Simulation summary

formula & symmetry & case & method & remark & mean atomic volume [Å³ per atom] & measured \\
\hline
Sn4ZnTe5 & I4 & - & HISS & - & 31.1 & - \\
alpha-N & Pa-3 & - & DFT (LDA) & - & 17.2 & - \\
BaSr5Si2O10 & Fmm2 & -3.6% biaxial strain in the (001) plane & PET-OMAD-S (machine-learned potential) & - & 14.0 & - \\
CuNb2Sb3 & P-4m2 & -0.75% uniaxial strain along [001] & PET-MAD-S 1.6 (machine-learned potential) & - & 19.9 & - \\
hexagonal-diamond Ge & P6$_3$/mmc, No. 194 & -1.5% uniaxial strain along [1-100] & DFT (r2SCAN) & - & 22.6 & unstrained Ge (Fd-3m): volume = 22.63 Å³/atom (diffraction) \\
HgYCsSe$_3$ & Cmcm, No. 63 & - & PET-OMAD-S (machine-learned potential) & - & 30.3 & volume = 30.65 Å³/atom (153 K, diffraction) \\
Mg4Zn3In & P4/mmm & - & hybrid DFT (HSE06) & - & 19.4 & - \\
cristobalite-type PNO & I2$_1$2$_1$2$_1$, No. 24 & -1.6% uniaxial strain along [100] & PET-OMat-S (machine-learned potential) & - & 12.8 & - \\
Sn$_2$CdPb$_3$Te$_6$ & Amm2, No. 38 & - & rev-vdW-DF2 & - & 34.3 & - \\
NiCoZrSi$_2$ & I$\bar{4}$m2, No. 119 & +1% uniaxial strain along [001] & DFT (r2SCAN) & - & 13.6 & - \\
CdLiAs & R$\bar{3}$m, No. 166 & - & rev-vdW-DF2 & - & 21.9 & - \\
In$_4$GaPd & P4/mmm, No. 123 & - & PET-OMat-S (machine-learned potential) & - & 24.3 & - \\
full-Heusler AuBa$_2$Sb & - & - & DFT (r2SCAN) & - & 35.3 & - \\
Mo2PtRh & I4/mmm & - & MACE-MPA-0 (machine-learned potential) & - & 15.1 & - \\
Si2GeSn & P3m1 & -2% biaxial strain in the (10-10) plane & GFN1-xTB (tight binding) & - & 24.0 & - \\
Mn3GaN & P4/mmm & - & MACE-MPA-0 (machine-learned potential) & not the ground state & 11.0 & Mn3GaN (Pm-3m): volume = 11.85 Å³/atom (diffraction) \\
Zn$_5$MgO$_6$ & P31m, No. 157 & - & DFT (r2SCAN) & - & 11.8 & - \\
ordered AgCl$_{0.75}$Br$_{0.25}$ & Pm$\bar{3}$m, No. 221 & - & PET-MAD-S 1.6 (machine-learned potential) & - & 22.2 & - \\
B8 AlAs & - & -1% uniaxial strain along [0001] & DFT (r2SCAN) & - & 18.0 & unstrained AlAs (F-43m): volume = 22.67 Å³/atom (diffraction) \\
Ti$_2$Hf$_3$SSe$_9$ & P3m1, No. 156 & - & r2SCAN+rVV10+SOC & - & 23.7 & - \\
Al$_2$Cu$_2$Pt & P3m1, No. 156 & - & AM05 & - & 14.5 & - \\
CrSe & P6$_3$/mmc, No. 194 & - & hybrid DFT (HSE06) & - & 19.3 & volume = 17.97 Å³/atom (diffraction) \\
TaSiC$_2$ & R3m, No. 160 & - & SCAN+rVV10 & - & 12.1 & - \\
ZnRu$_2$V & P4/mmm, No. 123 & at 8 GPa & PET-OMAD-S (machine-learned potential) & - & 12.6 & - \\